Calculated properties

r2SCAN predicts that Tm$_{4}$As$_{3}$S$_{3}$ (P4mm) has an average volume per atom of 21 Å3/atom. HSE06 gives OF$_{2}$ (Aea2) a theoretical electronic band gap of 5.6 eV. Boltzmann equation in PET-MAD, on a structure that the potential relaxed and DFT didn't predicts that Cd$_{4}$SnP$_{2}$Se$_{3}$ (I$\bar{4}$m2) (temperature: 300) has a relative coherence contribution to the lattice thermal conductivity at room temperature (BTE, machine-learned potential) of 1.40 %, a four-phonon scattering rate normalized to the total rate for heat-carrying phonons at room temperature (BTE with MLP force constants) of 21.1 %, a MLIP-BTE mean free path Λ$_{50}$ at 50% thermal conductivity accumulation at room temperature of 219.5 nm, an a-axis lattice thermal conductivity at room temperature (BTE, machine-learned potential) of 6.88 W/m·K, a κ$_{ph}$,b (300 K, MLIP + BTE) of 6.88 W/m·K and a lattice contribution to the c-axis thermal conductivity at room temperature from Boltzmann transport theory with a machine learning potential (MLP) of 5.02 W/m·K. HSE06 predicts that intermetallic LaPdBi (F$\bar{4}$3m) (temperature: 300) has a BTE-predicted c-direction phonon thermal conductivity κ$_{ph}$ at room temperature in HSE06 of 3.52 W/m·K. SCAN gives HfIr3H (Pm-3m) a volumetric mass density of 20.28 g/cm3 and a density of states at the Fermi energy of 0.21 per eV per atom. r2SCAN+rVV10 predicts that the (0001) surface of potassium barium molybdenum oxide K$_{2}$BaMo$_{2}$O$_{8}$ (R$\bar{3}$m) has an E$_{vac}$ − E$_{VBM}$ of 5.8 eV. r2SCAN gives half-Heusler YNiSb a volumetric mass density of 7.05 g/cm3, an energy above the convex hull of competing phases of -57 meV atom⁻¹ and an E$_{coh}$ of 4.76 eV per atom. HSE06+D3 gives TeO$_{2}$ (P2$_{1}$/c) a theoretical smallest valence-to-conduction band separation at the same k-point of 3.41 eV, a volumetric mass density of 5.86 g/cm3 and an energy above the convex hull of competing phases of 8 meV atom⁻¹. When TeO2 (alpha-TeO2 (paratellurite), P41212) is measured, the smallest direct gap is 3.79 eV (powder, diffuse reflectance spectroscopy). When TeO2 (tetragonal 422, P41212) is measured, the density is 5990 kg/m³.